Simulation summary

| Formula | Space group | Case | Theory | Remark | Result | experimental value |
|---|---|---|---|---|---|---|
| GeCoSi | F$\bar{4}$3m | - | DFT-PBE | - | near-Fermi-level density of states (DOS, window half-width ≈ 0.2 eV) 0.421 states/eV per atom; average Fermi velocity 6.577 10⁵ m/s | - |
| ordered Sn$_{0.1}$Si$_{0.9}$ | Imm2 | - | PBE0@PBE | doubtful: the step to a band edge, which was taken from another method's bands, may not hold here | calculated VBM–CBM gap 1.34 eV | - |
| rock-salt rubidium chloride | Fm$\bar{3}$m | +3% biaxial strain in the (001) plane, other dimensions held | DFT-r2SCAN | - | calculated VBM–CBM gap 5.44 eV | unstrained RbCl (Fm-3m): band gap 8.5 eV |
| Ti2N2ClBr | Pmm2 | -1.5% biaxial strain in the (001) plane | DFT (LDA) | - | energy difference ΔE with respect to the unstrained lattice 6.335 meV atom⁻¹; mean in-plane stress σ$_{∥}$ (positive = tensile) -4.181 GPa | - |
| Nb$_{4}$Ta$_{2}$HfN$_{7}$ | C2/m | - | DFT-PBE | - | a 10.31 Å; unit cell dimension b 3.107 Å; lattice constant c 9.618 Å; density 10.94 g/cc; mean NN distance 2.185 Å; conventional unit-cell parameter β 95.39 ° | - |
| ZrAl$_{2}$PbO$_{6}$ | P4/mmm | - | DFT-PBEsol | doubtful | hole eff. mass (directional harmonic avg.) 0.461 m0 | - |
| RbGeBrI$_{2}$ | Cm | +3.6% uniaxial strain along [001] | PBE0 | - | calculated VBM–CBM gap 2.24 eV | - |
| Al$_{4}$CuRu | P4/mmm | - | TPSS | doubtful: it includes the strain energy of another functional's geometry | ΔH$_{f}$ -0.22 eV per atom | - |
| B2 YZn | Pm-3m | - | DFT-r2SCAN | - | cell volume per atom 22.6 A^3/atom | volume 22.90 Å³/atom (diffraction) |
| NbCl2Br2 | Cm | at 3 GPa | PBE+D3(BJ) | - | cell volume per atom 23.6 A^3/atom | - |
| monoclinic Cd4TeSeS2 | Cm | - | DFT-r2SCAN | - | cell volume per atom 28.6 A^3/atom | - |
| Cd6SSe5 | P3m1 | - | vdW-DF-cx | - | cell volume per atom 28.5 A^3/atom | - |
| SnAs$_{2}$Se$_{2}$Te$_{2}$ | R3m | - | rev-vdW-DF2 | - | density 6.083 g/cc; mean NN distance 2.819 Å; a 4.075 Å; lattice constant c 38.81 Å; mean distance between the arsenic site and the 6 closest atoms 2.902 Å | - |
| ordered W$_{0.5}$Mo$_{0.5}$Co$_{3}$ | P$\bar{6}$m2 | +1% biaxial strain in the (0001) plane, other dimensions held | PET-OMat-S (machine-learned potential) | - | energy difference ΔE with respect to the unstrained lattice 3.980 meV atom⁻¹; mean in-plane stress σ$_{∥}$ (positive = tensile) 5.497 GPa | - |
| Mg2CrMoO8 | Amm2 | -0.75% uniaxial strain along [100] | DFT-PBEsol | - | energy difference ΔE with respect to the unstrained lattice 0.238 meV atom⁻¹; σ (uniaxial, tension positive) -0.588 GPa | - |
| PbZrCa$_{2}$O$_{6}$ | P4/mmm | - | rSCAN | doubtful | hole eff. mass (directional harmonic avg.) 1.293 m0 | - |